Computed values

CoIr2 (P-6m2)
functional: r2SCAN meta-GGA
net magnetization: 0.00 μB per atom

monoclinic Zn3Ga6SnGe2As3P9 (Cm)
functional: DFT (PBEsol)
net magnetization: 0.00 μB per atom

monoclinic NbTeI3 (P2/c)
functional: r2SCAN+rVV10
net magnetization: 0.00 μB per atom

rhombohedral KYTe2 (R-3m)
functional: r2SCAN+rVV10
net magnetization: 0.00 μB per atom

InNb2CS2 (R-3m)
functional: r2SCAN meta-GGA
net magnetization: 0.00 μB per atom

monoclinic RhPd2As6 (P2_1/c)
functional: r2SCAN meta-GGA
net magnetization: 0.00 μB per atom

rhombohedral KZr8N4Te8 (R-3m)
functional: r2SCAN meta-GGA
net magnetization: 0.00 μB per atom

trigonal Na2Tl2V2O7 (P-3)
functional: r2SCAN meta-GGA
net magnetization: 0.00 μB per atom

rhombohedral Rb2Ti3InBi4 (R-3m)
functional: r2SCAN+rVV10
remark: the magnetic order is undecided
net magnetization: 0.20 μB per atom

triclinic Hf3Zr9O23 (P1)
functional: r2SCAN meta-GGA
net magnetization: 0.00 μB per atom

trigonal bismuth trisulfide (Bi2S3) (P-3c1)
functional: r2SCAN+rVV10
net magnetization: 0.00 μB per atom

orthorhombic Mg2SnGeN4 (Pmn2_1)
functional: r2SCAN+rVV10
net magnetization: 0.00 μB per atom

hexagonal niobium(IV) selenide (NbSe2) (P-62c)
functional: r2SCAN+rVV10
remark: the magnetic order is undecided
net magnetization: 0.30 μB per atom

triclinic barium titanium oxide (BaTiO3) (P-1)
functional: HSE06 hybrid DFT
net magnetization: 0.00 μB per atom

triclinic AsTe3 (P-1)
functional: r2SCAN+rVV10
net magnetization: 0.00 μB per atom

monoclinic Lu8O11 (Cc)
functional: r2SCAN meta-GGA
net magnetization: 0.00 μB per atom

rhombohedral Ni3Pt2 (R-3m)
functional: r2SCAN meta-GGA
net magnetization: 0.00 μB per atom

SrCu16In8B7HSe31 (P1)
functional: r2SCANh
net magnetization: 0.00 μB per atom

orthorhombic manganese monogermanide (MnGe) (Pnma)
functional: r2SCAN meta-GGA
net magnetization: 1.00 μB per atom
experimental value: MnGe (cubic B20 (FeSi type), P213): saturation moment per atom 1 μB (ceramic, high-field magnetisation)

orthorhombic SrGeN2 (P2_12_12_1)
functional: DFT (PBEsol)
net magnetization: 0.00 μB per atom

alpha-PbO2-type germanium oxide (Pbcn)
functional: DFT (PBEsol)
net magnetization: 0.00 μB per atom

trigonal KMg3Sn2Sb3O15 (P-3)
functional: r2SCAN+rVV10
net magnetization: 0.00 μB per atom

cubic WFeSi (F-43m)
functional: r2SCAN meta-GGA
net magnetization: 0.00 μB per atom

triclinic TeSO5 (P-1)
functional: r2SCAN+rVV10
net magnetization: 0.00 μB per atom